DFT results

Fe₃Ni₈Pt [C2/m] / EAM (force field) / GH 66.97 GPa / Young's modulus (Voigt–Reuss–Hill average) 177.8 GPa
wurtzite AlN [P63mc] / GGA-PBEsol / GH 120.2 GPa / Young's modulus (Voigt–Reuss–Hill average) 301.0 GPa / single-crystal elastic constant C11 380.8 GPa / single-crystal elastic constant C12 136.1 GPa / single-crystal elastic constant C13 107.0 GPa [lab value: shear modulus = 137 GPa (ceramic, 298 K), Young's modulus = 308 GPa (ceramic, 298 K, dense), C11 = 411 GPa (wurtzite, single crystal, Brillouin scattering), C12 = 149 GPa (wurtzite, 298 K), C13 = 98.9 GPa (single crystal, 300 K)]
CdHgSe₂ [P3m1] / GGA-PBEsol / GH 14.11 GPa / Young's modulus (Voigt–Reuss–Hill average) 38.78 GPa / single-crystal elastic constant C11 71.63 GPa / single-crystal elastic constant C12 45.18 GPa / single-crystal elastic constant C13 36.92 GPa / single-crystal elastic constant C33 81.31 GPa
Ag [Fm-3m] / MACE-MPA-0 (machine-learned potential) / GH 26.23 GPa / Young's modulus (Voigt–Reuss–Hill average) 71.15 GPa / single-crystal elastic constant C11 100.4 GPa / single-crystal elastic constant C12 73.52 GPa / single-crystal elastic constant C44 40.99 GPa / Poisson's ratio νH in the Hill approximation 0.356 [lab value: shear modulus = 30.3 GPa (fcc), Young's modulus = 82.7 GPa (fcc), C11 = 122 GPa (fcc), C12 = 93.67 GPa (300 K, adiabatic), C44 = 46 GPa (fcc, single crystal), Poisson's ratio = 0.38 (298 K)]
In₂SSe [R3m] / PET-OMat-S+D3(BJ) (machine-learned potential) / GH 17.05 GPa / Young's modulus (Voigt–Reuss–Hill average) 43.23 GPa / single-crystal elastic constant C11 76.72 GPa / single-crystal elastic constant C12 25.18 GPa / single-crystal elastic constant C13 14.25 GPa / single-crystal elastic constant C33 38.26 GPa
Ag₅Co₆Ru₃ [P3m1] / SevenNet-0 (machine-learned potential) / GH 38.41 GPa / Young's modulus (Voigt–Reuss–Hill average) 105.8 GPa / single-crystal elastic constant C11 241.6 GPa / single-crystal elastic constant C12 147.2 GPa / single-crystal elastic constant C13 77.32 GPa / single-crystal elastic constant C33 226.0 GPa
N₄Ti₃Zr [Pm3̄m] / MACE-MPA-0 (machine-learned potential) / GH 133.5 GPa / Young's modulus (Voigt–Reuss–Hill average) 339.6 GPa / single-crystal elastic constant C11 496.6 GPa / single-crystal elastic constant C12 123.2 GPa / single-crystal elastic constant C44 106.4 GPa / Poisson's ratio νH in the Hill approximation 0.272
NaCl-type aluminum phosphide / GFN1-xTB (tight binding) / GH 39.66 GPa / Young's modulus (Voigt–Reuss–Hill average) 103.4 GPa / E − EZB 183.9 meV atom⁻¹ / Poisson's ratio νH in the Hill approximation 0.303 / aggregate compressional wave velocity VP 7.119 km s⁻¹ / polycrystalline transverse sound velocity 3.783 km s⁻¹
wurtzite mercury telluride [P6₃mc] / GGA-PBE (remark: doubtful) / GH 9.06 GPa / Young's modulus (Voigt–Reuss–Hill average) 25.36 GPa / single-crystal elastic constant C33 67.48 GPa / single-crystal elastic constant C44 6.64 GPa / polycrystalline transverse sound velocity 1.104 km s⁻¹ / θD from elastic constants 112.0 K [lab value: HgTe (F-43m): shear modulus = 14.6 GPa (290 K, Hill average from single-crystal stiffnesses), Young's modulus = 39.4 GPa (290 K, Hill average from single-crystal stiffnesses), Debye temperature = 138 K]
BiK₆Sb [P6̄m2] / PET-MAD-S 1.6 (machine-learned potential) / GH 7.60 GPa / Young's modulus (Voigt–Reuss–Hill average) 18.94 GPa / single-crystal elastic constant C11 25.17 GPa / single-crystal elastic constant C12 9.96 GPa / single-crystal elastic constant C13 4.00 GPa / single-crystal elastic constant C33 26.12 GPa
CaO₆Sn₂Sr [P4/mmm] / GGA-PBEsol / GH 88.80 GPa / Young's modulus (Voigt–Reuss–Hill average) 224.8 GPa / single-crystal elastic constant C11 314.3 GPa / single-crystal elastic constant C12 84.12 GPa / single-crystal elastic constant C13 81.77 GPa
Al₈CoCu₂Pt [C222] / MACE-MPA-0 (machine-learned potential) / GH 46.17 GPa / Young's modulus (Voigt–Reuss–Hill average) 124.0 GPa